{"formula": "HfSn₄S₄Se₆", "sg": "P3m1, No. 156", "xc": "r2SCAN+D3(BJ)", "computed E_g (direct) [eV]": 1.253}
{"formula": "CuGaSi2O6", "sg": "R3", "case": "at 5 GPa", "xc": "B3PW91", "computed E_g (direct) [eV]": 3.119}
{"formula": "C2Cl3N", "sg": "Cmc21", "case": "at 3 GPa", "xc": "GW (G0W0 from HSE06)", "computed E_g (direct) [eV]": 8.089}
{"formula": "Yb₄Sb₂O", "sg": "I4/mmm, No. 139", "xc": "PBE0", "remark": "4f levels left out", "computed E_g (direct) [eV]": 2.138, "median energy of optical transitions [eV]": 5.107}
{"formula": "ordered MgS₀.₂₅Se₀.₇₅", "sg": "Amm2, No. 38", "case": "(001)-plane biaxial strain: +2.4%", "xc": "vdW-DF-cx", "computed E_g (direct) [eV]": 2.666}
{"formula": "C₂₀H₁₆Br₂", "sg": "P1̄, No. 2", "case": "P = 3 GPa", "xc": "DD-r2SCANH", "computed E_g (direct) [eV]": 5.233}
{"formula": "SrHOBr", "sg": "P63mc", "case": "on the lattice of SrHOCl", "xc": "r2SCAN+D3(BJ)", "computed E_g (direct) [eV]": 5.458}
{"formula": "ilmenite-type MgGeO₃", "sg": "R3̄, No. 148", "xc": "rev-vdW-DF2", "computed E_g (direct) [eV]": 3.953, "experiment": "MgGeO3 (Pbca): optical gap 5.68 eV (polycrystal, 295 K, diffuse reflectance)"}